NbSiBr₇ (P3, trigonal) by r2SCAN+D4 (remark: the magnetic order is undecided) -> magnetic moment 0.1 μB per atom
GaAl₂P₃ (P4̄m2, tetragonal), temperature: 300, doping: 20 by scattering in proportion to the density of states in r2SCAN with spin-orbit coupling -> thermopower at 300 K for electron doping of 10²⁰ cm⁻³ in the DOS scattering model -78 μV/K, p-type Seebeck coefficient S (10²⁰ cm⁻³, 300 K, DOS-proportional scattering) 119 μV/K
Li3FeP2 (Pn-3m) by DFT-PBE -> crystallographic density Dx 2.60 g/cc, decomposition energy (negative if stable) 231 meV per atom, cohesive energy Ec 3.24 eV per atom
K2MgPuO6 (Fm-3m) by DFT-r2SCAN -> ΔEf -2.2 eV per atom
EuPd₂Bi₂ (P4/nmm, tetragonal) by DFT-r2SCAN -> magnetic moment 0.0 μB per atom
orthorhombic SrH₂ by HSEsol -> ΔEf -0.7 eV per atom; vs observed: formation enthalpy -42.2 kcal/mol, or -0.61 eV/atom (orthorhombic)
rhombohedral LaWN₃ by GW (G0W0@r2SCAN) -> calculated electronic band gap 1.9 eV; vs observed: band gap 1.2 eV (powder)
FeSi-type PtGa by DFT-PBE -> ΔEf -0.6 eV per atom; vs observed: formation enthalpy -114.6 kJ/mol (298 K, direct synthesis calorimetry)
BN (R3m) by vdW-DF-cx -> crystallographic density Dx 3.47 g/cc, decomposition energy (negative if stable) 14 meV per atom; vs observed: BN (cubic, F-43m): density 3.48 g/cm³ (theoretical full density)
KLaVO₄ (P4/nmm, tetragonal) by a learned potential, which relaxed it where DFT didn't -> relaxed volume (MLIP only) 13.68 Å3/atom, energy of formation from structural optimisation using only a machine-learning force field -2.966 eV per atom, MLIP E_hull (MLIP-relaxed structure) 13 meV per atom
RbCoF₅ (P4/m, tetragonal) by r2SCAN+U -> crystallographic density Dx 3.53 g/cc, decomposition energy (negative if stable) 34 meV per atom
Cu₂Ni₃O₅ (C2/m, monoclinic) by PBE+U -> magnetic moment 0.0 μB per atom
BeV₂O₆ (I4̄2d, tetragonal) by DFT-r2SCAN -> V/N 18 Å3/atom
CaAuSb (P63mc) by DFT-PBEsol -> ΔEf -0.8 eV per atom
LaTiO₃ (R3̄c, rhombohedral), double counting: following, kelvin: 600 by PBEsol+DMFT at 600 K, paramagnetic -> DMFT-calculated electronic gap of the paramagnet 0.0 eV, DMFT mass renormalization 2.7, coefficient of the T-linear electronic heat capacity per formula unit in DMFT 19.8 mJ/(mol K²), largest dynamically screened local magnetic moment along a single axis in the paramagnetic phase (DMFT) 0.6 μ_B, largest instantaneous local magnetic moment along one axis from DMFT 1.34 μ_B; vs observed: LaTiO3 (phase not stated): band gap 0.2 eV (antiferromagnetic insulating state, below 125 K)
Hg₉O₈F₂ (P1̄, triclinic), no spin by r2SCAN+D4 -> crystallographic density Dx 10.33 g/cc